First-principles data

| crystal | symmetry | method | net magnetization [μ_B/atom] | experiment |
|---|---|---|---|---|
| IrBe3 | I4/mmm | r2SCAN | 0.00 | - |
| AsBeNa | P-6m2 | r²SCAN+rVV10 | 0.00 | - |
| Ta3Pt | Pm-3n | r2SCAN | 0.00 | - |
| NiSb2 | I4/mcm | r2SCAN | 0.00 | - |
| Sc3TiAs2S2 | P4/mmm | r2SCAN | 0.00 | - |
| AgBr4RbZn | I-4 | r2SCAN | 0.00 | - |
| Sr7S2Br10 | Pm | r2SCAN | 0.00 | - |
| BaCl6Tc | I-4 | r²SCAN+rVV10 | 0.00 | - |
| Cl9K3Mo2 | R3 | r²SCAN+U+rVV10 | 0.00 | - |
| AuCs5Sn4 | P-4m2 | r2SCAN | 0.00 | - |
| As | R3m | r²SCAN+rVV10 | 0.00 | - |
| Cr3S6V | Imm2 | r2SCAN | 1.10 | V0.25Cr0.75S1.5 (alloy, R-3): saturation moment per atom = 0.092 μB (5 K, SQUID) |
| AuI6Nb | P-31c | r²SCAN+rVV10 | 0.00 | - |
| CuMgF4 | I41md | r2SCAN | 0.00 | - |
| ordered NiSn0.25Ge0.5Si0.25 | Pm | r2SCAN | 0.00 | - |
| NiAl3 | Cmcm | r2SCAN | 0.00 | - |